Within rSCAN, niobium monocarbide in P6̄m2, #187 is found to have a cell volume per atom of 11.5 Å^3/atom. In experiments on NbC (Fm-3m), the volume is 11.16 Å³/atom (diffraction).
gadolinium cuprate in P2₁/c, #14 was studied in PBE+U, where its maximum local spin moment equals 6.840 μ_B.
Al₂NiCo in Pmm2, #25 (uniaxial [001] strain of +1%) was studied in SCAN, where its electronic density of states near the Fermi level (within about 0.2 eV) equals 0.523 states/eV per atom and its average v_F equals 3.609 10⁵ m/s.
In₆N₅P in P3m1, #156 was studied in DFT (PBEsol), where its cell volume per atom equals 16.9 Å^3/atom.
GaInO₃ in P6₃/mmc, #194 was studied in SevenNet-0 (machine-learned potential) (remark: without LO-TO splitting), where its ω_max(Γ) equals 603 cm⁻¹.
MgSn2O3 in P21/m (+1.2% uniaxial strain along [010]) was studied in PBE+D3(BJ), where its longest Mg–neighbour distance in the first coordination sphere equals 2.044 Å and its average strain perpendicular to the loading direction equals -0.570 %.
Within DFT (PBE), Sn₂PbBaO₆ in P4/mmm, #123 is found to have a G_H of 82.67 GPa, a Young's modulus (Voigt–Reuss–Hill average) of 207.0 GPa, an elastic stiffness c11 of 249.7 GPa, an elastic stiffness c12 of 85.38 GPa and an elastic stiffness c13 of 81.98 GPa.
diamond (carbon) (biaxially strained by +2.4% in the (001) plane) was studied in DFT (PBEsol) (remark: without LO-TO splitting), where its ω_max(Γ) equals 1271 cm⁻¹. In experiments on unstrained C (diamond, Fd-3m), the highest zone-centre phonon is 1332 cm⁻¹ (single crystal, Raman).
Al₂GaN₃ in Cm, #8 was studied in PBE0+D4, where its calculated VBM–CBM gap equals 5.21 eV. In the lab, Al2GaN3 (alloy, P63mc) shows a band gap of 4.87 eV (film, optical transmittance and reflectance).
GeSi₃O₈ in P312, #149 was studied in rigid-ion Morse (force field), where its cell volume per atom equals 17.6 Å^3/atom.
half-Heusler PtTiGe (biaxially strained by +1% in the (111) plane) was studied in PET-MAD-S 1.6 (machine-learned potential) (remark: without LO-TO splitting), where its ω_max(Γ) equals 249 cm⁻¹.
Within DFT (r2SCAN), NiPt₂Co in Cm, #8 is found to have an electronic density of states near the Fermi level (within about 0.2 eV) of 0.903 states/eV per atom, an average v_F of 3.357 10⁵ m/s, a spin polarization P close to the Fermi level of -67.29 % and a maximum local spin moment of 2.083 μ_B.
RhRu₃ in P6̄m2, #187 (biaxially strained by -1.5% in the (0001) plane) was studied in DFT (PBE), where its unit-cell edge length a equals 2.682 Å, its c lattice constant equals 8.708 Å, its ρ equals 12.44 g cm⁻³, its average nearest-neighbor distance equals 2.644 Å, its shortest bond length from Rh to its first coordination sphere equals 2.682 Å and its longest Rh–neighbour distance in the first coordination sphere equals 2.712 Å.
Within SCAN, Hg₂ScSe₃F in P6̄m2, #187 is found to have an electronic density of states near the Fermi level (within about 0.2 eV) of 0.088 states/eV per atom.
GeC₂O₆ in C2, #5 was studied in DFT (r2SCAN), where its ΔE_f equals -1.19 eV/atom.
CsNaGeF₆ in F4̄3m, #216 was studied in DFT (PBEsol), where its effective mass of electrons equals 0.64 m_0.
Within GFN1-xTB (tight binding), Ag₂ClBr in R3̄m, #166 is found to have a cell volume per atom of 23.4 Å^3/atom.
Al₄PBi₂Sb in Pmm2, #25 was studied in GW (G0W0 from PBE), where its calculated minimum direct band gap equals 0.755 eV.
Within DFT (PBE), CuPt-ordered In₂AsSb in R3m, #160 is found to have a ΔE_f of -0.17 eV/atom.
Within DFT (PBEsol), Sc₂BN₃ in P3m1, #156 is found to have a direction-averaged hole mass m_h (harmonic mean) of 1.637 m_0.
MoW in Cmme, #67 was studied in EAM (force field), where its lowest Γ-point phonon frequency excluding acoustic modes (imaginary reported as negative) equals 101.6 cm⁻¹.
Within DFT (PBEsol), Cd₃HgS₂Se₂ in P3m1, #156 (biaxially strained by +1% in the (0001) plane) is found to have an E_strain of 1.275 meV per atom and an average in-plane stress (σ_xx + σ_yy)/2 (tensile > 0) of 0.882 GPa.
Within DFT (LDA), Hf₄S₇Se in P3m1, #156 (-2.25% biaxial strain parallel to (0001), zero out-of-plane strain) is found to have a direction-averaged hole mass m_h (harmonic mean) of 0.291 m_0.
Within PET-OMat-S (machine-learned potential), Nb₂TaTiN₄ in P4/mmm, #123 is found to have a cell volume per atom of 10.7 Å^3/atom.